- tetragonal Hf5MnSb2 (I4/mcm): r²SCAN calculated VBM–CBM gap 0.00 eV
- monoclinic MgCoSi2O6 (C2/c): r2SCAN+U modulus of the cobalt nuclear quadrupole coupling e²Qq/h 99.3 MHz, highest NQR transition frequency for Co 20.2 MHz, zz component of the Si electric-field-gradient tensor in its principal axis system -3.75 ×10²¹ V/m², electric field gradient asymmetry η at the silicon nucleus 0.43
- tetragonal YMg2Ga9 (P4/mmm): r²SCAN 450 nm reflectance 81 %, 550 nm reflectance 83 %, 633 nm reflectance 83 %, 650 nm reflectance 83 %
- monoclinic KZn2Cl5 (P21/m): r2SCAN+rVV10 shifted to the HSE06 gap index of refraction at 589 nm along a principal axis tilted 41° from a 1.63, RI at 589 nm (along b) 1.64, principal index of refraction at λ = 589 nm with vibration direction 38° from c 1.67
- rhombohedral K2LiAl3F12 (R-3m): r²SCAN zz component of the K electric-field-gradient tensor in its principal axis system 0.41 ×10²¹ V/m², electric field gradient asymmetry η at the potassium nucleus 0.00, modulus of the potassium nuclear quadrupole coupling e²Qq/h 0.595 MHz, highest NQR transition frequency for K 0.297 MHz, zz component of the Li electric-field-gradient tensor in its principal axis system 0.056 ×10²¹ V/m², electric field gradient asymmetry η at the lithium nucleus 0.00
- cubic MgNiIrAl (F-43m): r²SCAN average QTAIM atomic volume of Mg 4.7 Å3, average QTAIM atomic volume of Ni 15.3 Å3, average QTAIM atomic volume of Ir 27.6 Å3, average QTAIM atomic volume of Al 5.7 Å3
- CaB2O4 (Pbcn): r²SCAN m_e*[001] 0.39 m_e, electron effective mass along the b axis 0.60 m_e, m_e* along a 0.70 m_e
- triclinic Li6TcO6 (P-1): HSE06 max abs(m) in Tc atomic spheres 0.52 μB
- triclinic ZnHPO4·H2O (P-1): r2SCAN+rVV10 hydrostatic pressure coefficient of the energy gap 51.9 meV/GPa, calculated band gap volume deformation potential -2.91 eV, calculated change in the smallest direct energy gap per unit volumetric strain -2.94 eV, inverse volume compressibility 56.1 GPa
- rhombohedral KSr3BiO6 (R-3c): r²SCAN energy separation ΔE to the next valence band 0.00 eV
- Al2Ti5N3 (R-3m): r²SCAN Im ε_inter at ħω = 3 eV 12, Im ε_inter at ħω = 5 eV 12
- monoclinic ZnAu2F8 (P21/c): r²SCAN zz component of the Zn electric-field-gradient tensor in its principal axis system -2.90 ×10²¹ V/m², electric field gradient asymmetry η at the zinc nucleus 0.34, modulus of the zinc nuclear quadrupole coupling e²Qq/h 8.55 MHz, highest NQR transition frequency for Zn 2.51 MHz
- antiferroelectric orthorhombic PbHfO3: r²SCAN volume 14.1 A^3/atom [lab value: volume 13.97 Å³/atom (diffraction)]
- YFeAl3 (Pnma): r²SCAN plasma frequency ω_p 2.57 eV, RMS Fermi velocity 3.49 ×10⁵ m/s, product of resistivity and mean free path 27.4 ×10⁻¹⁶ Ω m², ω_p,min 1.76 eV, Drude plasma energy (maximum over directions) 3.53 eV, product of bulk resistivity and mean free path (ρ_0λ) along the optimal axis 15.1 ×10⁻¹⁶ Ω m²
- monoclinic Ni2S (C2/c): r²SCAN average QTAIM atomic volume of Ni 11.1 Å3, average QTAIM atomic volume of S 15.4 Å3
- rhombohedral Mo3Cr3Si2 (R32): r²SCAN 400–700 nm absorption cross section per volume of a sphere in water in the small-particle limit 8.7 μm²/μm³, 700–1350 nm absorption cross section per volume of a sphere in water in the small-particle limit 3.4 μm²/μm³